When Pb2SSe [P4/nmm] (started as P4/nmm) is calculated with DFT-PBEsol (remark: doubtful: the gap is so narrow that the bands may be crossed or inverted), the calculated energy band gap is 0.10 eV. In the lab, PbS0.5Se0.5 (alloy, Fm-3m) shows a band gap of 0.33 eV (300 K).
When IrFe2Ni [P3m1] is calculated with MACE-MPA-0 (machine-learned potential), the formation energy from the elements is 0.07 eV atom⁻¹.
When AlBN2 [Pmma] (P = 1.5 GPa) is calculated with DFT (LDA), the calculated energy band gap is 2.29 eV.
When As [Pm-3m] is calculated with PBE+D3(BJ), the ν_VRH is 0.290, the longitudinal sound velocity vl (polycrystalline) is 4.717 km s⁻¹, the speed of sound (shear waves, polycrystal) is 2.565 km s⁻¹ and the Debye temperature derived from elastic moduli is 316.4 K. Experiment gives As (rhombohedral, R-3m) a Debye temperature of 285 K (mean value).